Compound & Symmetry & Case & Method & Remark & Result & observed \\
\hline
AlNiTh & P31m, No. 157 & - & DFT (r2SCAN) & - & unit cell dimension a 7.024 Å; c 4.073 Å & - \\
Mo$_{4}$WNb$_{2}$ & Fmm2, No. 42 & - & DFT (r2SCAN) & - & unit cell dimension a 3.186 Å; length of lattice vector b 4.521 Å; c 31.60 Å & - \\
Al$_{2}$ZnSc$_{3}$ & P4/mmm, No. 123 & Li$_\text{Zn}$ center, on 1 of 4 sublattice sites & DFT (r2SCAN) & - & unit cell dimension a 3.309 Å; c 10.47 Å; average of the 8 shortest interatomic distances from the doping site 2.886 Å; change in average atomic volume 0.714 % & - \\
Al$_{3}$PtY$_{4}$ & Pmm2, No. 25 & Cu$_\text{Pt}$ center, on 1 of 4 sublattice sites & DFT (r2SCAN) & - & unit cell dimension a 3.876 Å; length of lattice vector b 4.405 Å; c 11.32 Å; average of the 9 shortest interatomic distances from the doping site 2.984 Å; change in average atomic volume -0.031 % & - \\
SnLa$_{3}$O$_{3}$ & C2/m, No. 12 & - & DFT (r2SCAN) & - & unit cell dimension a 14.48 Å; length of lattice vector b 3.976 Å; c 12.70 Å & - \\
Si$_{8}$CGe$_{7}$ & Pm, No. 6 & Ga$_\text{Si}$ center (site 4 of 8), with 6.25% gallium & DFT (r2SCAN) & - & unit cell dimension a 6.635 Å; length of lattice vector b 3.814 Å; c 12.73 Å; average of the 4 shortest interatomic distances from the doping site 2.419 Å; change in average atomic volume 0.355 % & - \\
ScYGe$_{2}$O$_{7}$ & C2, No. 5 & - & hybrid DFT (HSE06) & - & unit cell dimension a 6.798 Å; length of lattice vector b 8.866 Å; c 4.892 Å & - \\
TiCaGeO$_{5}$ & C2/c, No. 15 & Pb$_\text{Ge}$ center, on 1 of 4 sublattice sites & DFT (r2SCAN) & - & unit cell dimension a 6.744 Å; length of lattice vector b 8.992 Å; c 7.227 Å; average of the 4 shortest interatomic distances from the doping site 2.029 Å; change in average atomic volume 3.503 % & - \\
V$_{2}$W$_{2}$S$_{5}$Se$_{3}$ & P3m1, No. 156 & - & r2SCAN+D3(BJ) & - & unit cell dimension a 3.220 Å; c 24.94 Å & - \\
NaK$_{4}$At$_{5}$ & R-3m, No. 166 & - & DFT (r2SCAN) & - & unit cell dimension a 5.045 Å; c 62.32 Å & - \\
CaLiSb & Pnma, No. 62 & - & DFT (PBEsol) & - & unit cell dimension a 7.562 Å; length of lattice vector b 4.604 Å; c 8.215 Å; ρ$_{calc}$ 3.919 g/cc; average nearest-neighbor distance ⟨d$_{NN}$⟩ 2.900 Å; minimum interatomic distance 2.763 Å & a = 7.643, b = 4.632, c = 8.292 Å (on the paper's own axes) \\
Ba2OsHO6 & Cm & - & DFT (r2SCAN) & not the ground state & unit cell dimension a 8.006 Å; length of lattice vector b 9.054 Å; c 5.479 Å & - \\
Ta$_{2}$Si & I4/mcm, No. 140 & Zn$_\text{Ta}$ center, on 1 of 16 sublattice sites & DFT (r2SCAN) & - & unit cell dimension a 6.175 Å; c 5.014 Å; average of the 15 shortest interatomic distances from the doping site 3.009 Å; change in average atomic volume -0.482 % & - \\
FeSi-type RuSi & - & Co$_\text{Ru}$ center, on 1 of 16 sublattice sites & DFT (r2SCAN) & - & unit cell dimension a 4.691 Å; average of the 13 shortest interatomic distances from the doping site 2.654 Å; change in average atomic volume -0.924 % & - \\
Sn$_{4}$CuNi & P4/mmm, No. 123 & Al$_\text{Sn}$ center, on 1 of 16 sublattice sites & DFT (r2SCAN) & - & unit cell dimension a 4.431 Å; c 6.315 Å; average of the 10 shortest interatomic distances from the doping site 2.901 Å; change in average atomic volume -1.884 % & - \\
AlHf$_{3}$CN & P-3m1, No. 164 & B$_\text{C}$ center, on 1 of 8 sublattice sites & DFT (r2SCAN) & - & unit cell dimension a 3.245 Å; c 19.52 Å; average of the 6 shortest interatomic distances from the doping site 2.305 Å; change in average atomic volume 0.582 % & - \\
AlZn$_{4}$ & - & thin (10-11)-oriented layer, roughly 10 Å in thickness, corresponding to a {733} face of the cubic parent & DFT (PBEsol) & - & unit cell dimension a 2.779 Å; length of lattice vector b 21.89 Å; average nearest-neighbor distance ⟨d$_{NN}$⟩ 2.586 Å; thickness d from the bottommost to the topmost atom 9.239 Å & - \\
GdNi$_{4}$Ge & Cmmm & - & DFT (PBEsol) & - & unit cell dimension a 4.989 Å; length of lattice vector b 8.276 Å; c 3.961 Å; ρ$_{calc}$ 9.436 g/cc; average nearest-neighbor distance ⟨d$_{NN}$⟩ 2.471 Å; mean bond length at the Ge site for 8-fold coordination 2.413 Å & - \\
S & P3$_{2}$, No. 145 & - & r2SCAN+D3(BJ) & - & unit cell dimension a 7.558 Å; c 4.367 Å & - \\
Ga$_{6}$NP$_{2}$As$_{3}$ & Pm, No. 6 & Zn$_\text{Ga}$ center (site 6 of 6), on 1 of 12 sublattice sites & DFT (r2SCAN) & - & unit cell dimension a 6.614 Å; length of lattice vector b 3.809 Å; c 9.363 Å; average of the 4 shortest interatomic distances from the doping site 2.348 Å; change in average atomic volume -0.481 % & - \\
WAs2 & C2/m & Ta substituting for W, 8.33% Ta & DFT (r2SCAN) & - & unit cell dimension a 9.100 Å; length of lattice vector b 3.360 Å; c 7.705 Å; average of the 11 shortest interatomic distances from the doping site 2.826 Å; change in average atomic volume 0.543 % & - \\
Sn$_{6}$AuCo & R-3, No. 148 & Pd$_\text{Au}$ center, on 1 of 4 sublattice sites & DFT (r2SCAN) & - & unit cell dimension a 6.370 Å; c 16.27 Å; average of the 6 shortest interatomic distances from the doping site 2.732 Å; change in average atomic volume -0.541 % & - \\
EuMg$_2$Sb$_2$ & P$\bar{3}$m1 & substitutional arsenic on the antimony site (AsSb), 25% As doping & DFT (PBEsol) & - & unit cell dimension a 4.595 Å; c 7.403 Å; average of the 7 shortest interatomic distances from the doping site 2.912 Å; change in average atomic volume -4.462 % & - \\
scheelite-type MoBaO$_{4}$ & - & Ce$_\text{Ba}$ center, on 1 of 4 sublattice sites & DFT (PBEsol) & - & unit cell dimension a 5.493 Å; c 12.24 Å; average of the 8 shortest interatomic distances from the doping site 2.512 Å; change in average atomic volume -5.934 % & - \\
V$_{3}$TiC$_{2}$P$_{2}$ & P3m1, No. 156 & - & DFT (r2SCAN) & - & unit cell dimension a 3.092 Å; c 10.98 Å & - \\
PbLa$_{2}$I$_{2}$ & P-3m1, No. 164 & Y$_\text{La}$ center, on 1 of 14 sublattice sites & r2SCAN+D3(BJ) & - & unit cell dimension a 4.634 Å; c 10.87 Å; average of the 6 shortest interatomic distances from the doping site 3.161 Å; change in average atomic volume -0.941 % & - \\
Pd$_{4}$Sc$_{5}$Si$_{6}$ & Immm, No. 71 & Ag$_\text{Pd}$ center, with 25% silver & DFT (r2SCAN) & - & unit cell dimension a 3.997 Å; length of lattice vector b 9.555 Å; c 13.20 Å; average of the 11 shortest interatomic distances from the doping site 2.854 Å; change in average atomic volume 1.234 % & - \\
Ni$_{5}$Pd$_{2}$Fe & Pbam, No. 55 & Au$_\text{Fe}$ center, on 1 of 4 sublattice sites & DFT (PBEsol) & - & unit cell dimension a 5.107 Å; length of lattice vector b 10.22 Å; c 3.631 Å; average of the 12 shortest interatomic distances from the doping site 2.622 Å; change in average atomic volume 1.613 % & - \\
α-TeO$_{2}$ & P4$_{1}$2$_{1}$2, No. 92 & B$_\text{Te}$ center, on 1 of 8 sublattice sites & DFT (r2SCAN) & - & unit cell dimension a 4.884 Å; c 7.383 Å; average of the 4 shortest interatomic distances from the doping site 1.763 Å; change in average atomic volume -2.590 % & - \\
SnInAu & P6$_{3}$mc, No. 186 & Zn$_\text{Au}$ center, on 1 of 8 sublattice sites & DFT (r2SCAN) & - & unit cell dimension a 4.527 Å; c 8.209 Å; average of the 7 shortest interatomic distances from the doping site 2.866 Å; change in average atomic volume -0.200 % & - \\
CsPdCl3 & Ibam & Au substituting for Pd, 1 in 8 & DFT (PBEsol) & - & unit cell dimension a 10.49 Å; length of lattice vector b 13.59 Å; c 8.752 Å; average of the 4 shortest interatomic distances from the doping site 2.407 Å; change in average atomic volume 0.527 % & - \\
Al$_{5}$Zn$_{2}$Ta & C2/m, No. 12 & Ni$_\text{Zn}$ center, with 12.5% nickel & DFT (r2SCAN) & - & unit cell dimension a 5.573 Å; length of lattice vector b 5.383 Å; c 8.543 Å; average of the 12 shortest interatomic distances from the doping site 2.781 Å; change in average atomic volume -0.969 % & - \\